DFT results

At the LDA level, TaNbNi2Si4 (space group Pmmm) (at 2.5 GPa) shows a mean density of states in a window of roughly ±0.2 eV centred on E_F of 0.303 states/eV per atom.

According to PBE, HfZrNbN3 (space group P3m1) has a mean density of states in a window of roughly ±0.2 eV centred on E_F of 0.354 states/eV per atom.

At the RPBE+SOC level, Si5C4Ge (space group P3m1) (at 16 GPa) shows a mean density of states in a window of roughly ±0.2 eV centred on E_F of 0.161 states/eV per atom.

According to PBE, Cu2CdSiO4 (space group P4mm) has a mean density of states in a window of roughly ±0.2 eV centred on E_F of 0.502 states/eV per atom.

According to LDA, RbCuAlN2 (space group P-4m2) (+0.5% biaxial strain in the (001) plane) has a mean density of states in a window of roughly ±0.2 eV centred on E_F of 0.680 states/eV per atom and a largest on-site spin moment of 0.000 μ_B.

At the PBE level, ScTaMo2 (space group P2/m) shows a mean density of states in a window of roughly ±0.2 eV centred on E_F of 0.965 states/eV per atom and an average electron speed at the Fermi level of 4.141 10⁵ m/s.

According to PBEsol, B2 CoGa (space group Pm-3m) has a mean density of states in a window of roughly ±0.2 eV centred on E_F of 0.596 states/eV per atom and an average electron speed at the Fermi level of 2.618 10⁵ m/s.

At the revTPSS level, W3Mo2 (space group Fmmm) (-2% biaxial strain in the (001) plane) shows a mean density of states in a window of roughly ±0.2 eV centred on E_F of 0.496 states/eV per atom.

At the PBE level, NiW2 (space group Fm-3m) shows a mean density of states in a window of roughly ±0.2 eV centred on E_F of 1.260 states/eV per atom.

At the WC level, Zr3VC4 (space group Pm-3m) shows a mean density of states in a window of roughly ±0.2 eV centred on E_F of 0.351 states/eV per atom.

According to LDA, Ni2Al5 (space group I4/mmm) (+2.4% uniaxial strain along [110]) has a mean density of states in a window of roughly ±0.2 eV centred on E_F of 0.309 states/eV per atom and a σ (uniaxial, tension positive) of 4.024 GPa.

According to PBEsol, GaAlNSb (space group P3m1) has a mean density of states in a window of roughly ±0.2 eV centred on E_F of 0.370 states/eV per atom and an average electron speed at the Fermi level of 6.073 10⁵ m/s.

According to rev-vdW-DF2, SnTiMoTe6 (space group Cm) has a mean density of states in a window of roughly ±0.2 eV centred on E_F of 0.513 states/eV per atom.

According to rev-vdW-DF2, Ti3Ni2Al4 (space group C222) (on the lattice of W3Ni2Al4) has a mean density of states in a window of roughly ±0.2 eV centred on E_F of 0.982 states/eV per atom.

According to LDA, alpha-tin (+1.5% biaxial strain in the (001) plane) has a mean density of states in a window of roughly ±0.2 eV centred on E_F of 0.066 states/eV per atom, a strain-induced change in total energy of 3.203 meV/atom and an average in-plane normal stress (+ tensile, − compressive) of 0.950 GPa.

According to PBEsol, Mn2SeTe (space group P-6m2) (on the lattice of Mn2STe) (remark: doubtful) has a mean density of states in a window of roughly ±0.2 eV centred on E_F of 0.212 states/eV per atom.

At the r2SCAN level, ScBN2 (space group P-6m2) shows a mean density of states in a window of roughly ±0.2 eV centred on E_F of 0.344 states/eV per atom and an average electron speed at the Fermi level of 1.848 10⁵ m/s.

At the PBEsol level, WAl2B2 (space group Imm2) (on the lattice of CrAl2B2) (remark: doubtful) shows a mean density of states in a window of roughly ±0.2 eV centred on E_F of 0.094 states/eV per atom.

According to RPBE, Fe2CoNi (space group P2/m) has a mean density of states in a window of roughly ±0.2 eV centred on E_F of 0.876 states/eV per atom, an average electron speed at the Fermi level of 2.876 10⁵ m/s, a spin polarisation in the vicinity of the Fermi level of -58.40 % and a largest on-site spin moment of 2.534 μ_B.

According to r2SCAN, Th2PtAu3 (space group P-6m2) (on the lattice of Th2CoAu3) has a mean density of states in a window of roughly ±0.2 eV centred on E_F of 0.705 states/eV per atom.

In experiments on Ba2CoMoO6 (Fm-3m), the ordered moment is 2 μB (for Co, 4 K, neutron diffraction). According to PBEsol, double perovskite Ba2CoMoO6 has a mean density of states in a window of roughly ±0.2 eV centred on E_F of 0.430 states/eV per atom, a spin polarisation in the vicinity of the Fermi level of -99.47 % and a largest on-site spin moment of 2.586 μ_B.

According to revPBE, PdNi (space group P-3m1) (-2% biaxial strain in the (0001) plane) has a mean density of states in a window of roughly ±0.2 eV centred on E_F of 1.836 states/eV per atom, an average electron speed at the Fermi level of 2.298 10⁵ m/s, a spin polarisation in the vicinity of the Fermi level of -71.84 % and a largest on-site spin moment of 0.835 μ_B.

According to PBEsol, PdPtGeSi (space group Pm) (+1.5% biaxial strain in the (001) plane) has a mean density of states in a window of roughly ±0.2 eV centred on E_F of 0.244 states/eV per atom, a strain-induced change in total energy of 4.374 meV/atom and an average in-plane normal stress (+ tensile, − compressive) of 3.200 GPa.

According to rev-vdW-DF2, Ru4BiP (space group P4mm) has a mean density of states in a window of roughly ±0.2 eV centred on E_F of 0.963 states/eV per atom.

According to PBEsol, CuFCl (space group F-43m) has a mean density of states in a window of roughly ±0.2 eV centred on E_F of 2.437 states/eV per atom, an average electron speed at the Fermi level of 0.653 10⁵ m/s and a largest on-site spin moment of 0.000 μ_B.

At the PBE level, corundum-type titanium(III) oxide (space group R-3c) (-0.5% uniaxial strain along [11-20]) (remark: doubtful) shows a mean density of states in a window of roughly ±0.2 eV centred on E_F of 0.425 states/eV per atom.

According to PBEsol, Hf2NbN3 (space group P-3m1) (+1.5% uniaxial strain along [0001]) has a mean density of states in a window of roughly ±0.2 eV centred on E_F of 0.323 states/eV per atom and a σ (uniaxial, tension positive) of 4.949 GPa.

According to PBEsol, ZrTaC2 (space group R-3m) has a mean density of states in a window of roughly ±0.2 eV centred on E_F of 0.284 states/eV per atom and an average electron speed at the Fermi level of 7.256 10⁵ m/s.

According to PBE, PtAu (space group Pm-3m) has a mean density of states in a window of roughly ±0.2 eV centred on E_F of 0.759 states/eV per atom, an average electron speed at the Fermi level of 4.539 10⁵ m/s, a Voigt–Reuss–Hill shear modulus of 35.90 GPa, an E_Hill of 101.1 GPa and a ΔE relative to the CuPt-type structure of 74.72 meV/atom.

According to PBE+D3(BJ), VSn2S3Se3 (space group P3m1) has a mean density of states in a window of roughly ±0.2 eV centred on E_F of 0.253 states/eV per atom, a spin polarisation in the vicinity of the Fermi level of 72.88 % and a largest on-site spin moment of 1.246 μ_B.

At the LDA level, 1T-chromium disulfide shows a mean density of states in a window of roughly ±0.2 eV centred on E_F of 0.758 states/eV per atom, an average electron speed at the Fermi level of 2.351 10⁵ m/s, a spin polarisation in the vicinity of the Fermi level of 86.83 % and a largest on-site spin moment of 2.263 μ_B.

According to PBEsol, Cr2OTeI2 (space group Pmm2) has a mean density of states in a window of roughly ±0.2 eV centred on E_F of 0.542 states/eV per atom, a spin polarisation in the vicinity of the Fermi level of 88.20 % and a largest on-site spin moment of 3.795 μ_B.